Simulation summary

In the lab, NbO2 (I41/a) shows a volume of 11.68 Å³/atom (diffraction). At the PBE level, NbO2 (niobium dioxide) (space group I41/amd) shows a mean atomic volume of 12.0 Å³/atom.

According to PW91, zinc-blende NbN (space group F-43m) (remark: without LO-TO splitting) has a highest Γ-point phonon frequency of 417 1/cm.

At the PBE level, Sc6Os7Ni16 (space group Fm-3m) shows a maximum atom-resolved spin moment of 0.000 μB.

According to PET-OMat-S (machine-learned potential), Ba2SrTi3O9 (space group P4mm) (-2.4% biaxial strain in the (001) plane) has a mean atomic volume of 13.4 Å³/atom.

According to GFN1-xTB (tight binding), Sn3Ge5 (space group P3m1) has a mean atomic volume of 27.3 Å³/atom.

At the r2SCAN level, WC-type vanadium carbide (-2% (0001) biaxial strain) shows a lowest optical phonon frequency at Γ (imaginary shown as negative) of 515.1 1/cm.

At the r2SCAN+rVV10 level, GeBiSb3S7 (space group P3m1) shows a computed direct gap E_g,dir of 0.604 eV.

At the r2SCAN level, Hg1 La1 Ni1 Si1 (space group Cmmm) shows a mean density of states in a window of roughly ±0.2 eV centred on E_F of 0.597 states/eV per atom.

According to PW91, Ru7Si4 (space group P-6m2) (on the lattice of Ni7Si4) has a computed VBM–CBM gap of 0.00 eV.

At the r2SCAN level, S4 Ti1 Zr1 (space group P2/c) shows a computed VBM–CBM gap of 0.46 eV.

According to PBEsol, Cd2 Se3 Zn1 (space group P3m1) has an E_f of -0.57 eV atom⁻¹.

Experiment gives unstrained SnSe2 (P-3m1) a smallest direct gap of 1.62 eV (optical measurement). At the r2SCAN+rVV10 level, 1T-tin diselenide (uniaxial [1-100] strain of +1.5%) shows a computed direct gap E_g,dir of 1.319 eV.

According to PET-OMat-S (machine-learned potential), Hf2 N5 Ti1 Zr2 (space group Immm) (remark: without LO-TO splitting) has a highest Γ-point phonon frequency of 555 1/cm.

At the PBEsol level, HfGeZrTiO8 (space group I-4) (+0.8% biaxial strain in the (001) plane) shows a computed VBM–CBM gap of 3.16 eV.

At the PBE level, Cs1 Na1 Se1 (space group P4/nmm) shows a lowest optical phonon frequency at Γ (imaginary shown as negative) of 47.94 1/cm, an ε_∞ (isotropic average) of 4.100, an isotropically averaged refractive index n(λ → ∞) of 2.025 and a linear birefringence (e-ray index minus o-ray index) of -0.016.

At the PBE level, Mn2 P12 V1 (space group C2/c) shows a mean atomic volume of 14.5 Å³/atom.